First-principles data

[r2SCAN+rVV10] claudetite (arsenic trioxide) in P2₁/c: shear modulus = 15.5 GPa, Young's modulus = 37.8 GPa, Poisson ratio = 0.22, density = 4.29 g/cm³, hydrostatic bulk modulus = 21.7 GPa, universal anisotropy index = 1.3 [expt.: density = 4020 kg/m³ (monoclinic (claudetite II)), bulk modulus = 21 GPa (synchrotron powder diffraction in helium to 30 GPa); As2O3 (amorphous): shear modulus = 4.5 GPa, Young's modulus = 11.9 GPa, Poisson's ratio = 0.32]